According to r²SCAN+rVV10, TiSe3O8 (space group Ia-3) has an atomic volume of 13.1 Å³ per atom. At the r²SCAN+rVV10 level, HgTe3 (space group Im-3m) shows an atomic volume of 29.7 Å³ per atom. As measured, WO3 (P21/c) has a volume of 13.24 Å³/atom (diffraction). At the r²SCAN+U level, WO3 (space group P6) shows an atomic volume of 14.2 Å³ per atom. At the DFT-PBEsol level, ReB3 (space group P-6m2) shows an atomic volume of 8.3 Å³ per atom. According to DFT-r2SCAN, cubic Co₃Si₈ (space group Pm3̄m, no. 221) has an atomic volume of 13.2 Å³ per atom. According to r²SCAN+rVV10, monoclinic KSe₃ (space group C2, no. 5) has an atomic volume of 30.4 Å³ per atom. When O3PRb (P21/c) is measured, the volume is 16.50 Å³/atom (diffraction). At the r²SCAN+rVV10 level, monoclinic O₃PRb (space group P2₁/c, no. 14) shows an atomic volume of 16.1 Å³ per atom. At the DFT-HSE06 level, trigonal Al₄Ir₂O₉ (space group P3̄c1, no. 165) shows an atomic volume of 9.3 Å³ per atom. At the DFT-r2SCAN level, hexagonal BaHfS₃ (space group P6₃/mmc, no. 194) shows an atomic volume of 25.3 Å³ per atom. When Ga3Tb (Pm-3m) is measured, the volume is 19.67 Å³/atom (diffraction). At the DFT-r2SCAN level, hexagonal Ga₃Tb (space group P6₃/mmc, no. 194) shows an atomic volume of 19.2 Å³ per atom. Experiment gives O4SiZr (I41/a) a volume of 9.81 Å³/atom (diffraction). According to DFT-r2SCAN, reidite (O₄SiZr) has an atomic volume of 9.8 Å³ per atom. According to r²SCAN+rVV10, BiAs (space group Fm-3m) has an atomic volume of 26.5 Å³ per atom. At the DFT-r2SCAN level, hexagonal B₇BeMg₄ (space group P6̄m2, no. 187) shows an atomic volume of 10.0 Å³ per atom. According to r²SCAN+rVV10, tetragonal Cs₂PdSn₂Te₉Tl₂ (space group P4/mbm, no. 127) has an atomic volume of 35.1 Å³ per atom. At the DFT-r2SCAN level, tetragonal Ga₆Ge₂Ir₄Mn (space group I4₁22, no. 98) shows an atomic volume of 15.3 Å³ per atom. At the r²SCAN+rVV10 level, rhombohedral As₃In₅P₂ (space group R3m, no. 160) shows an atomic volume of 27.0 Å³ per atom. At the r²SCAN+rVV10 level, tetragonal BaCu₂La₂Sb₄Zn (space group I4̄2d, no. 122) shows an atomic volume of 25.3 Å³ per atom. In the lab, MoO3 (Pnma) shows a volume of 12.69 Å³/atom (diffraction). According to r²SCAN+U, hexagonal MoO₃ (space group P6₃/m, no. 176) has an atomic volume of 15.4 Å³ per atom. According to r²SCANh, monoclinic STe₂Zn₃ (space group P2₁, no. 4) has an atomic volume of 25.3 Å³ per atom. According to r²SCAN+U, Tl2Pb2Cu2GeSiO8 (space group P-1) has an atomic volume of 17.8 Å³ per atom. According to DFT-PBEsol, SrPtAg4 (space group P-6m2) has an atomic volume of 20.1 Å³ per atom. According to DFT-r2SCAN, Ti3MoC4 (space group P63/mmc) has an atomic volume of 10.1 Å³ per atom. Experiment gives Au2LaSi2 (I4/mmm) a volume of 19.15 Å³/atom (diffraction). At the DFT-r2SCAN level, tetragonal Au₂LaSi₂ (space group I4/mmm, no. 139) shows an atomic volume of 19.6 Å³ per atom. At the DFT-r2SCAN level, orthorhombic F₆Na₃Tl (space group Pna2₁, no. 33) shows an atomic volume of 13.5 Å³ per atom.